crystal & symmetry & case & experimental value & theory & remark & result \\
\hline
ordered GaSe$_{0.5}$S$_{0.5}$ & P-6m2, hexagonal & Ge substitutional on Ga (site 2 of 4), site fraction 1/24 & - & HSE12 & - & calculated HOMO-LUMO gap 0.385 eV; maximum local spin moment 0.172 μ_B \\
Zr$_{5}$NiSb$_{3}$ & P6$_{3}$/mcm, hexagonal & Sc substitutional on Zr (8-fold site), site fraction 1/20 & - & HSE12s & - & DOS near E$_{F}$ (about ±0.4 eV) 0.512 states/eV per atom \\
Y$_{3}$N$_{2}$ (11-20) & R-3m, rhombohedral & film thickness 6.9 Å & - & HSE03 & - & calculated band gap 0.00 eV \\
Ba$_{4}$PbSn$_{3}$O$_{12}$ & Im-3m, cubic & Ge substitutional on Sn, site fraction 1/6 & - & GGA-PBEsol & - & DOS near E$_{F}$ (about ±0.4 eV) 0.261 states/eV per atom \\
KSe & P-62m & - & - & HSE06 & - & calculated largest E$_{g}$ near the Fermi energy 1.699 eV; calculated HOMO-LUMO gap 1.699 eV \\
Ir$_{3}$Al$_{4}$ & R-3m, rhombohedral & - & - & GGA-PBEsol & - & DOS near E$_{F}$ (about ±0.2 eV) 0.423 states/eV per atom \\
ZrSnPtSe$_{3}$Te$_{3}$ & Cm, monoclinic & - & - & GAM & - & DOS near E$_{F}$ (about ±0.4 eV) 0.297 states/eV per atom \\
Y$_{2}$Sb & P4/nmm, tetragonal & - & - & PET-MAD-S 1.6 (machine-learned potential) & - & volume per atom 28.5 A^3/atom \\
Nb5MoC3N3 & P3m1 & neutral C-on-N antisite (site 1 of 3), 48-atom cell & - & r²SCAN & - & mean outward relaxation of the nearest neighbours around the defect -0.012 Å; maximum displacement of a host atom from its unrelaxed position 0.015 Å \\
Co$_{6}$Cu & C2/m, monoclinic & Au substitutional on Co (next to 10 Co and 2 Cu), site fraction 1/30 & - & MACE-MPA-0 (machine-learned potential) & - & substitutional energy 0.78 eV \\
Ga$_{4}$Al$_{4}$TeSe$_{3}$S$_{4}$ & P3m1, trigonal & - & - & r2SCAN+D3(BJ) & - & reciprocal of the direction-averaged inverse hole effective mass 0.514 m0; alloy formation enthalpy from the P3m1 parent compounds GaAlTeS and GaAlSeS 1.339 meV/atom \\
KAuC$_{2}$ (110) & P4/mmm, tetragonal & film thickness 6.0 Å & - & TPSS & - & ionization potential 4.93 eV \\
Ag2SiSe3 & Cmc21 & (100) surface, 12.0 Å film & - & rMGGAC & - & conduction band minimum below the vacuum level 3.62 eV \\
Cs$_{2}$RbMnO$_{4}$ & Imm2, orthorhombic & - & - & GAM & - & magnetic moment 0.25 μ_B/atom \\
Pb$_{3}$Sn$_{2}$S$_{4}$Se (110) & I4mm, tetragonal & film thickness 11.7 Å & - & r²SCAN & - & ionization potential 4.04 eV \\
TaCu3Zn2 & P4/mmm & - & - & r²SCAN & - & DOS near E$_{F}$ (about ±0.4 eV) 0.392 states/eV per atom \\
ZrNi$_{2}$Si$_{2}$ & I4/mmm, tetragonal & Mg substitutional on Ni, site fraction 1/10 & - & SOGGA & - & DOS near E$_{F}$ (about ±0.4 eV) 0.495 states/eV per atom \\
IrB & Cmcm, orthorhombic & - & - & MACE-MPA-0 (machine-learned potential) & - & volume per atom 11.3 A^3/atom \\
zircon-type ScVO4 & I41/amd & W substituting for Sc, 1 in 6 & - & optB86b-vdW & doubtful: the moment doesn't fit the electron count, so bands are partly filled on this k-mesh & total magnetic moment per cell 2.823 μ_B; maximum local spin moment 0.949 μ_B \\
Sc6ReO12 & R-3 & (11-20) surface, 9.2 Å film & - & HISS & - & conduction band minimum below the vacuum level 1.74 eV \\
SnSi$_{3}$C$_{2}$Ge$_{2}$ & P3m1, trigonal & Bi substitutional on Si (next to 3 C and 1 Ge), site fraction 1/12 & - & AM05 & - & DOS near E$_{F}$ (about ±0.4 eV) 0.114 states/eV per atom \\
GdFeO3-type YVO$_{3}$ & - & H substitutional on O (4-fold site), site fraction 1/24 & undoped YVO3 (orthorhombic perovskite, G-type spin and C-type orbital order, Pnma): band gap 1.5 eV (single crystal, 10 K, reflectivity with Kramers-Kronig analysis) & HSE06 & doubtful & calculated largest E$_{g}$ near the Fermi energy 0.982 eV \\
La6Li6BiSb7 & R3 & - & - & HSE06 & - & calculated band gap 0.68 eV \\
TiVAl$_{2}$ (110) & P4/mmm, tetragonal & film thickness 3.8 Å & - & GGA-PBEsol & - & DOS near E$_{F}$ (about ±0.2 eV) 0.810 states/eV per atom; spin polarization P close to the Fermi level -35.17 %; maximum local spin moment 0.641 μ_B \\